Computed values

| Crystal | Space group | Case | Method | Result | experimental value |
|---|---|---|---|---|---|
| diamond (carbon) | - | - | DFT (r2SCAN) | volume per atom 5.6 Å³ per atom | volume = 5.67 Å³/atom (diffraction) |
| Pb3Se2Te | C2/c | - | PET-OMat-S (machine-learned potential) | E_form -0.51 eV atom⁻¹ | - |
| AgInSn | Cm | under biaxial strain of +2% in the (010) plane | DFT (PBE) | lattice parameter along the a axis 11.34 Å; length of lattice vector b 4.138 Å; lattice constant c 3.191 Å; D_calc 7.835 g cm⁻³; average nearest-neighbor distance ⟨dNN⟩ 3.085 Å; shortest Ag–neighbor distance in the first coordination shell 3.080 Å | - |
| YPtSn | F-43m | - | DFT (PBEsol) | calculated band gap 0.00 eV | - |